DFT results

With optB88-vdW, we obtain for WOS in P-6m2 a calculated band gap of 0.0 eV. Calculations on NaSbS3 in R3c, No. 161 with HSE06@PBE yield a calculated band gap of 0.9 eV. Calculations on Ge3Si3N8 in Imm2, No. 44 with HSE06@PBE yield a calculated band gap of 3.4 eV. With GFN1-xTB (tight binding), we obtain for AgCuCl2 in P3m1, No. 156 (-1.2% equibiaxial strain in (0001)) a calculated band gap of 1.6 eV. Calculations on SnGe2O6 in C222 with DFT-PBE yield a calculated band gap of 2.4 eV. Calculations on ScInGe in F-43m (on the lattice of ScAuGe) with DFT-r2SCAN yield a calculated band gap of 0.0 eV. With DFT-HSE06, we obtain for MgZnSeTe in Pmm2, No. 25 a calculated band gap of 2.2 eV. With HSEsol, we obtain for In3GaN4 in Pm, No. 6 (uniaxially strained by +3% along [010], zero transverse strain) a calculated band gap of 0.9 eV. With DFT-PBE, we obtain for Ga2AlN3 in P3m1, No. 156 a calculated band gap of 2.3 eV. Experimentally, Ga2AlN3 (alloy, P63mc) has a band gap of 4.09 eV (film, photoluminescence peak). With DFT-PBE, we obtain for Ga6AlP3As4 in R3m, No. 160 a calculated band gap of 1.0 eV. With DFT-PBE, we obtain for CrVO4 in I4_1md, No. 109 a calculated band gap of 0.0 eV. Experiment gives CrVO4 (Cmcm) an optical gap of 2.62 eV (from a Tauc plot for direct transitions, at room temperature, by optical absorption, on a pressed polycrystalline pellet). With DFT-r2SCAN, we obtain for YAl2InN4 in Cmmm a calculated band gap of 1.4 eV. Calculations on MoSSe in P6_3mc, No. 186 with PBE+D3(BJ) yield a calculated band gap of 0.7 eV. As measured, MoSSe (P3m1) has a band gap of 1.96 eV (film, 1 layer, 13 K, scanning tunnelling spectroscopy). Calculations on InCl in Pm-3m, No. 221 with PW91+SOC yield a calculated band gap of 1.2 eV. With DFT-r2SCAN, we obtain for LaMn3Si2 in P6/mmm, No. 191 (spin polarization neglected) a calculated band gap of 0.0 eV. Calculations on TaNb7N8 in Fmm2 (-3% uniaxial strain along [001]) with revPBE yield a calculated band gap of 0.0 eV. With DFT-PBE, we obtain for HfSiO4 in Cmmm, No. 65 ((100) plane strained biaxially by +2.4%, remaining dimensions unchanged) a calculated band gap of 1.8 eV. Experimentally, unstrained HfSiO4 (amorphous) has a band gap of 6.0 eV. With HSE06@PBE, we obtain for Ge3Hf3N8 in Imm2 a calculated band gap of 1.8 eV. With DFT-HSE06, we obtain for B1 NaI a calculated band gap of 4.9 eV. When it is measured, the band gap is 5.9 eV (at an uncertain temperature). Calculations on Sb2SSeTe in R3m, No. 160 (-1.5% equibiaxial strain in (0001)) with PBE+D3(BJ) yield a calculated band gap of 0.4 eV. Calculations on CdZn2S3 in P3m1, No. 156 with GW (G₀W₀@PBE) yield a calculated band gap of 2.5 eV. With r²SCAN+D3(BJ), we obtain for Bi5GaSe4Te5 in P3m1, No. 156 a calculated band gap of 0.3 eV. Calculations on L12 NiAu3 in Pm-3m, No. 221 with DFT (LDA) yield a calculated band gap of 0.0 eV. With DFT-PBEsol, we obtain for Cr2VTe4 in C2/m, No. 12 (-2% equibiaxial strain in (001)) a calculated band gap of 0.0 eV. Calculations on 51R-SiC (+1.6% equibiaxial strain in (0001)) with GFN1-xTB (tight binding) yield a calculated band gap of 2.2 eV. As measured, SiC (4H, P63mc) has a band gap of 3.28 eV (p-type). With DFT (LDA), we obtain for CoPt7Ni6 in C2/m, No. 12 a calculated band gap of 0.0 eV. Calculations on Cd6S2SeTe3 in Cm with DFT-PBEsol yield a calculated band gap of 0.5 eV. With DFT-PBE, we obtain for KNaH2Te2 in Pm (+2.4% uniaxial strain along [010]) a calculated band gap of 2.1 eV. Calculations on Sn5Ge3O8 in Cm, No. 8 with DFT (LDA) yield a calculated band gap of 1.3 eV. With DFT-PBEsol, we obtain for La2ScAlO6 in P4/mmm (at 4.5 GPa) a calculated band gap of 2.8 eV. With RPBE, we obtain for Pb2TiRuO6 in P4/mmm, No. 123 a calculated band gap of 0.0 eV. With PBE+D3(BJ), we obtain for cubic BaCl2 in Fm-3m a calculated band gap of 5.7 eV.